GFN1-xTB (tight binding) run on rock-salt PbSe in Fm3̄m finished: cell volume per atom = 26.0 Å³/atom [measured: volume 28.67 Å³/atom (298 K, diffraction)]
GGA-PBE run on rhombohedral TiBaO₃, -1.6% biaxial strain parallel to (0001) finished: strain perpendicular to the (0001) plane = 0.465 %
GGA-PBE run on MgCa2Zn2O5 in R3m finished: formation energy from the elements = -2.14 eV atom⁻¹
HSE run on LiCuVO4 in Imma finished: theoretical bandgap energy = 3.00 eV [measured: optical gap 2.15 eV (single crystal, along b, ellipsometry on cooling)]